Calculated properties

HSE03 gives indium aluminum nitride (In2AlN3) [P-3m1] a theoretical band-gap energy of 2.1 eV.
As measured, V (Im-3m) at ambient pressure has an electron–phonon coupling constant of 0.6 (empirical, from tunnelling or Tc measurements). DFT (r2SCAN) gives bcc V (external pressure of 8 GPa) (remark: doubtful) an EPC constant λ of 1.725.
DFT (r2SCAN) gives ordered Ga0.5Al0.5P [P-4m2] a hole effective mass m_h* harmonically averaged over directions of 0.298 m₀.
When CsCl (CsCl type, Pm-3m) is measured, the bulk modulus is 18.2 GPa (300 K, adiabatic). DFT (PBEsol) gives cesium chloride (CsCl) [R-3m] a bulk modulus B of 19 GPa.
DFT (PBEsol) predicts that yttrium scandium tantalum oxide (YScTa2O8) [P2] has a theoretical band-gap energy of 4.1 eV.
DFT (r2SCAN) predicts that B6P [R-3m] (-1.2% biaxial strain in the (0001) plane) has an electron band mass of 0.36 m₀.
In experiments on LuIn3 (Pm-3m), the volume is 23.59 Å³/atom (diffraction). DFT (LDA) predicts that LuIn3 [Pm-3m] has a cell volume per atom of 22 Å³ per atom.
BLYP predicts that RbO3Br [R3m] (+0.5% isotropic strain within the (0001) plane) (remark: doubtful: it relaxed to a cell whose proportions differ from the given one's by over 8%) has a cell volume per atom of 21 Å³ per atom.
DFT (PBE) gives CuRu3Al2 intermetallic [P-3m1] an electronic density of states near the Fermi level (within about 0.2 eV) of 1.072 states/eV per atom.
rev-vdW-DF2 predicts that CsCl-type RhAl (external pressure of 3 GPa) has a cell volume per atom of 13 Å³ per atom.
SCAN gives fcc Cu (external pressure of 6 GPa) an electronic density of states near the Fermi level (within about 0.2 eV) of 0.279 states/eV per atom and a mean Fermi velocity ⟨v_F⟩ of 11.52 10⁵ m/s.
In experiments on unstrained SiO2 (P42/mnm), the optical gap is 8.75 eV (single crystal, 290 K, optical absorption threshold). HSE06@PBE gives β-cristobalite SiO2 [I-42d] (+2% biaxial strain in the (001) plane, other dimensions held) a theoretical minimum direct band gap of 7.481 eV.
DFT (PBEsol) gives Os [P6_3/mmc] (external pressure of 4.5 GPa) an electronic density of states near the Fermi level (within about 0.2 eV) of 0.564 states/eV per atom, a mean Fermi velocity ⟨v_F⟩ of 8.085 10⁵ m/s, an intraband plasma frequency ω_p (isotropic average) of 8.666 eV, an ω_p (basal plane) of 8.168 eV, a c-axis unscreened plasma energy of 9.586 eV and a directionally averaged resistivity–mean free path product of 5.461 10⁻¹⁶ Ω m².
DFT (PBEsol) predicts that L21 ZrNi2Ga (remark: without LO-TO splitting) has an ω_max(Γ) of 225 cm⁻¹.
DFT (PBEsol) gives titanium tantalum carbide (TiTa2C3) [P-3m1] a ρλ along the c-axis of 8.542 10⁻¹⁶ Ω m².
DFT (PBEsol) gives B2 CoAl (-1.6% isotropic strain within the (001) plane) (remark: doubtful) a ρλ along the c-axis of 10.80 10⁻¹⁶ Ω m².
As measured, unstrained ZrO2 (P42/nmc) has a volume of 11.16 Å³/atom (diffraction). DFT (PBEsol) predicts that tetragonal ZrO2 (+1% isotropic strain within the (001) plane) has a cell volume per atom of 11 Å³ per atom.
PET-OMAD-S (machine-learned potential) predicts that TaMo2 intermetallic [I4/mmm] has a bulk modulus B of 235 GPa.
DFT (r2SCAN) predicts that antifluorite Na2Se (+0.5% isotropic strain within the (111) plane) has a total energy per atom referenced to zero strain of -0.075 meV per atom and a mean biaxial stress (tension positive) of 0.131 GPa.
Experimentally, unstrained InP (F-43m) has an electron mass of 0.079 m_e (298 K, density-of-states). DFT (PBEsol) gives zinc-blende InP [F-43m] (+2.4% [111] uniaxial strain, lateral dimensions fixed) an electron band mass of 0.03 m₀.
PET-OMAD-S (machine-learned potential) gives strontium molybdenum sulfide (SrMoS4) [I4_1/a] a VRH shear modulus G of 11.54 GPa, a polycrystalline Young's modulus (Hill) of 31.36 GPa, an elastic tensor component C11 of 55.91 GPa, an elastic tensor component C12 of 29.46 GPa, an elastic tensor component C13 of 28.30 GPa and an elastic tensor component C33 of 49.19 GPa.
rigid-ion Morse (force field) gives ordered Mg0.5Zn0.5O [R3m] (-0.75% isotropic strain within the (0001) plane) a lowest Γ-point phonon frequency excluding acoustic modes (imaginary reported as negative) of 107.7 cm⁻¹.
hybrid DFT (HSE06) gives InGa2N3 [P3m1] (on the lattice of InAl2N3) a theoretical band-gap energy of 1.8 eV.
DFT (r2SCAN) gives titanium niobium nitride (Ti3NbN4) [Pm-3m] a formation energy per atom of -1.7 eV/atom.